DFT results

TaP (I41md, no. 109) by PET-OMat-S (machine-learned potential) -> shear modulus (Hill average) 116.5 GPa, Young's modulus (Hill average) 294.5 GPa, elastic constant C11 345.2 GPa, elastic constant C12 164.8 GPa, elastic constant C13 138.9 GPa, elastic constant C33 299.2 GPa
Mo3Au2 (I4/mmm) by DFT (LDA) (remark: doubtful: it includes the strain energy of another functional's geometry) -> energy of formation 0.2 eV/atom
BiF4 (P1, no. 1) by CAM-B3LYP -> calculated band gap 5.0 eV
RbTeO4F (P-1) by DFT (PBEsol) -> mean electron mass 1.41 m_e
ZnTe (P42/mnm, no. 136) by SCAN0 -> calculated band gap 3.2 eV; vs measured: ZnTe (F-43m): band gap = 2.26 eV (bulk)
HfMnIrGe (F-43m, no. 216), on the lattice of TiMnIrGe by DFT (LDA) -> bulk modulus 363 GPa
FeInF6 (R-3m) by DFT (PBEsol) (remark: not the ground state; without LO-TO splitting) -> top optical phonon 529 cm-1
CrTiNbN3 (I4mm) by DFT (PBEsol) (remark: not the ground state) -> energy of formation -1.2 eV/atom
C6H6Cl2N2O (P-1) by N12 -> calculated band gap 3.1 eV
InGaPSb (P2221, no. 17) by PBEsol0 (remark: doubtful: the run may have ended in a false, metastable or unconverged electronic or spin state) -> calculated smallest direct gap 0.351 eV
MnPd2Ga (I4/mmm) by DFT (r2SCAN) -> volume 15 Å³/atom
ordered MnSi0.5Ge0.5 (P21, no. 4) by hybrid DFT (HSE06) -> net moment 1.2 μB/atom; vs measured: MnSi0.5Ge0.5 (alloy, B20 cubic chiral, P213): saturation moment per atom = 0.5 μB (high-field magnetization)
C38-type MnAlGe by rev-vdW-DF2+SOC -> density of states within about 0.2 eV of the Fermi level 0.566 states/eV per atom, largest spin moment on one atom 1.746 μB, largest orbital moment on one atom, in size 0.021 μB; vs measured: ordered moment = 1.7 μB (Cu2Sb type, for Mn, M(I) site)
Pt3Ni5Ge3Si5 (Cm), at 3 GPa by DFT (PBEsol) -> volume 13 Å³/atom
ZnBe2S3 (Cc) by hybrid DFT (HSE06) -> volume 16 Å³/atom
Fe4CoIn2 (R-3m, no. 166), -1.5% uniaxial strain along [0001] by DFT (PBEsol) -> net moment 1.4 μB/atom